Within r²SCAN, quasi-skutterudite Sr3Ir4Sn13 is found to have a mean atomic volume of 24.1 Å³ per atom.

Within r²SCAN, Ba5Ag5Zn2 [C2/m, No. 12] is found to have a mean atomic volume of 32.6 Å³ per atom.

C9H14AgN3O5 [P-1, No. 2] was studied in r²SCAN+rVV10, where its mean atomic volume equals 9.0 Å³ per atom.

TaGe [P213] was studied in r²SCAN, where its mean atomic volume equals 16.7 Å³ per atom.

Rb3Tl3ZnCl8 [R-3m] was studied in r²SCAN+rVV10, where its mean atomic volume equals 33.8 Å³ per atom.

Within r²SCAN, LuMo2O7F [P2/c, No. 13] is found to have a mean atomic volume of 14.1 Å³ per atom.

Within r²SCAN+U, Na5Cr(PO4)2F2 [P-3, No. 147] is found to have a mean atomic volume of 11.9 Å³ per atom. In experiments on Na5Cr(PO4)2F2 (P3), the volume is 11.96 Å³/atom (diffraction).

NbFeIrPt [I-4m2, No. 119] was studied in r²SCAN, where its mean atomic volume equals 14.8 Å³ per atom.

PrZn11 [I41/amd] was studied in r²SCAN, where its mean atomic volume equals 15.6 Å³ per atom.

Within r²SCAN, Au2PtIn [I-4m2, No. 119] is found to have a mean atomic volume of 17.5 Å³ per atom.

Zr6NbIr5 [Cmmm] was studied in r²SCAN, where its mean atomic volume equals 18.0 Å³ per atom.

Within r²SCAN, FrCu2F6 [I41/amd] is found to have a mean atomic volume of 15.0 Å³ per atom.

YCuSnS3 [Ama2, No. 40] was studied in r²SCAN, where its mean atomic volume equals 22.1 Å³ per atom.

Within r²SCAN, MgHfP2 [R-3m, No. 166] is found to have a mean atomic volume of 18.7 Å³ per atom.

Within r²SCAN, Nb3In [Cmcm, No. 63] is found to have a mean atomic volume of 18.7 Å³ per atom. Experiment gives Nb3In (Pm-3n) a volume of 18.64 Å³/atom (diffraction).

Sr3Ag2Au4 [C2/m, No. 12] was studied in r²SCAN, where its mean atomic volume equals 25.4 Å³ per atom.